Computed values

* YAg2Si2 (space group I4/mmm, #139): PET-OMAD-S (machine-learned potential) incompressibility 105 GPa
* NbMoAl6 (space group P4/mmm, #123): HSE06 electronic DOS in a window of about ±0.2 eV centered on the Fermi energy 0.317 states/eV per atom, VRH shear modulus G 95.74 GPa, Hill Young's modulus EH 235.2 GPa, elastic tensor component C11 224.7 GPa, elastic tensor component C12 136.5 GPa, elastic tensor component C13 72.77 GPa
* B4NP2Sb (space group Pmm2, #25): PBEsol electronic DOS in a window of about ±0.2 eV centered on the Fermi energy 0.074 states/eV per atom
* Cs2MoCl4IBr (space group I4mm, #107): MACE-MPA-0 (machine-learned potential) average volume per atom 38.0 Å³/atom
* ScNb2O6 (space group P2_1, #4): r2SCAN electronic DOS in a window of about ±0.4 eV centered on the Fermi energy 0.377 states/eV per atom, ΔE vs. P21/c order 1.002 meV per atom
* Ba3Pb2Ge2 (space group Immm): SCAN+rVV10 electronic DOS in a window of about ±0.2 eV centered on the Fermi energy 0.573 states/eV per atom
* C4H12Br4CuN2 (space group C2/c, #15), at 12 GPa: LDA total magnetic moment per atom 0.04 μB per atom
* Ti5WRu4 (space group P4/mmm, #123): r2SCAN elastic tensor component C33 402.9 GPa, elastic tensor component C44 92.93 GPa, polycrystalline Poisson's ratio ν (Hill average) 0.293, aggregate compressional wave velocity VP 6.251 km s⁻¹, speed of sound (shear waves, polycrystal) 3.380 km s⁻¹, elastic Debye temperature θD 458.3 K
* BaAgNiAl5 (space group C2/m, #12), -1.5% uniaxial strain along [010]: LDA electronic DOS in a window of about ±0.4 eV centered on the Fermi energy 0.328 states/eV per atom
* RuIrCo4 (space group C2/m): PBEsol average volume per atom 12.7 Å³/atom
* Co3Pd5 (space group P4/mmm, #123), -3% biaxial strain in the (001) plane: r2SCAN average volume per atom 13.2 Å³/atom
* Ag2CuPO4 (space group P1), -1.6% uniaxial strain along [001]: HSE06 average volume per atom 13.1 Å³/atom
* Mg4Co8Al3Si (space group Pm-3m, #221): PBEsol (remark: without LO-TO splitting) highest-frequency Γ mode without LO–TO splitting 403 cm⁻¹
* Mg2Y3Tl (space group P-3m1, #164): r2SCAN electronic DOS in a window of about ±0.2 eV centered on the Fermi energy 0.780 states/eV per atom, VRH shear modulus G 30.96 GPa, Hill Young's modulus EH 77.33 GPa, elastic tensor component C11 107.5 GPa, elastic tensor component C12 30.71 GPa, elastic tensor component C13 17.23 GPa
* ScPt2Ga (space group P4/mmm, #123): r2SCAN (remark: doubtful) mean Fermi speed 7.256 10⁵ m/s
* MnFePdNi (space group Pmmm, #47), at 3 GPa: TPSS electronic DOS in a window of about ±0.4 eV centered on the Fermi energy 0.812 states/eV per atom, largest atomic spin magnetic moment 3.277 Bohr magnetons
* CaAuSb (space group P63mc), +1.6% biaxial strain in the (10-10) plane: r2SCAN average volume per atom 25.8 Å³/atom; vs measured: unstrained CaAuSb (P63/mmc): volume = 23.85 Å³/atom (diffraction)
* C16H28CuN2O2 (space group C2/c, #15), -2.25% biaxial strain in the (100) plane, other dimensions held: r2SCAN+D4 total magnetic moment per atom 0.02 μB per atom
* Mo2N (space group P42/mnm): HSE06 calculated bandgap 0.00 eV; vs measured: Mo2N (phase not stated): band gap = 0 eV (a metal, no gap)
* MoInO4 (space group P-3m1, #164): HSE06 calculated minimum vertical band gap 4.728 eV
* NbPdSi (space group Pnma, #62), +2% biaxial strain in the (001) plane: PET-OMAD-S (machine-learned potential) average volume per atom 15.1 Å³/atom
* C2ZnN2 (space group I-42d, #122), at 12 GPa: rVV10 average volume per atom 12.6 Å³/atom
* AlB2-type chromium diboride (space group P6/mmm, #191): PBEsol elastic tensor component C12 181.9 GPa, elastic tensor component C13 216.0 GPa, elastic tensor component C33 218.7 GPa, elastic tensor component C44 181.4 GPa, largest atomic spin magnetic moment 0.629 Bohr magnetons, polycrystalline Poisson's ratio ν (Hill average) 0.267; vs measured: C12 = 117.3 GPa (single crystal, 300 K, rectangular parallelepiped resonance), C13 = 119.7 GPa (single crystal, 300 K, rectangular parallelepiped resonance), C33 = 343.3 GPa (single crystal, 300 K, rectangular parallelepiped resonance), C44 = 143.1 GPa (single crystal, 300 K, rectangular parallelepiped resonance), ordered moment = 0.5 μB (for Cr, in a cycloidal order, by neutron scattering, on a very thin sample), Poisson's ratio = 0.207 (300 K, Hill average of measured elastic constants)
* La4Al3Cd (space group C2/m, #12): PET-OMAD-S (machine-learned potential) ΔEf -0.43 eV atom⁻¹
* PdPt6 (space group C2/m): PBEsol calculated bandgap 0.00 eV
* ordered Bi2Se1.5Te1.5 (space group R3m, #160), +1.6% uniaxial strain along [11-20]: r2SCAN+D3(BJ) calculated minimum vertical band gap 0.404 eV
* GaBiS2 (space group R-3m, #166): MACE-MPA-0 (machine-learned potential) (remark: without LO-TO splitting) highest-frequency Γ mode without LO–TO splitting 220 cm⁻¹
* MoCo2Pt (space group I4/mmm), at 2.5 GPa: LDA total magnetic moment per atom 0.00 μB per atom
* VSn2 (space group Fddd, #70): PBEsol average volume per atom 19.6 Å³/atom; vs measured: volume = 20.24 Å³/atom (diffraction)
* MgNi2Ga (space group P4/mmm, #123): r2SCAN electronic DOS in a window of about ±0.4 eV centered on the Fermi energy 0.512 states/eV per atom
* YFeIn (space group C2/m, #12), at 8 GPa: HSE06 (remark: doubtful: it relaxed to a cell whose proportions differ from the given one's by over 8%) total magnetic moment per atom 0.85 μB per atom
* Li2MoS4 (space group Fd-3m, #227): PBEsol ΔEf -0.76 eV atom⁻¹